Computed values

Mg3Zn2S5 [I4/mmm, No. 139], V_Mg (q = 0) defect (site 2 of 2), 50-site supercell, all Δμ = 0 relative to the elemental phases by PBEsol -> formation enthalpy 4.80 eV
IrRu3Se8 [R-3, No. 148] by MACE-MPA-0 (machine-learned potential) -> vt (polycrystal) 3.460 km s⁻¹, Debye temperature ΘD from the average sound velocity 434.6 K
VSn2MoO8 [Imm2] by PET-OMat-S (machine-learned potential) -> vt (polycrystal) 3.710 km s⁻¹, Debye temperature ΘD from the average sound velocity 542.1 K
SrAlGe [P-6m2], (11-20) surface, 10.8 Å film by r2SCAN (remark: doubtful: it includes the strain energy of another functional's geometry) -> surface formation energy 0.85 J m⁻²
HfMnGe [P-62m] by SevenNet-0 (machine-learned potential) -> volume 16.1 Å3/atom
Zn4SO3 [P-43m, No. 215] by PET-OMAD-S+D3(BJ) (machine-learned potential) -> bulk modulus K 127 GPa
KBiS2 [R-3m] by PBEsol (remark: doubtful: it relaxed to a cell whose proportions differ from the given one's by over 8%) -> volume 26.6 Å3/atom [lab value: volume 27.18 Å³/atom (293 K, diffraction)]
GaAlSbAs [R3m, No. 160], Se_Sb defect, 1/7 substitution by PBEsol -> substitution energy -0.22 eV
TiNbO4 (0 1 0) surface [Cmmm, No. 65], thickness t = 10.1 Å by PBEsol -> surface formation energy 0.61 J m⁻²
arsenic telluride (As2Te3) [C2/m, No. 12], sheet, layer number N = 1 by GLLB-SC -> calculated E_gap 1.09 eV [lab value: bulk As2Te3 (C2/m): band gap 1.0 eV (298 K)]
TaNb3C4 [Pm-3m, No. 221] by PET-OMat-S (machine-learned potential) -> polycrystalline shear modulus in the Voigt-Reuss-Hill approximation 159.0 GPa, VRH-averaged elastic modulus E 403.7 GPa, highest Γ-point phonon frequency of the simulation cell 552.9 cm^-1, energy relative to the composition-weighted average of TaC and NbC in their Fm-3m forms -1.693 meV per atom
LiMg2Sn (0 1 0) surface [Cm, No. 8], thickness t = 8.3 Å by LDA -> density of states N(E) averaged over approximately EF ± 0.2 eV 0.219 states/eV per atom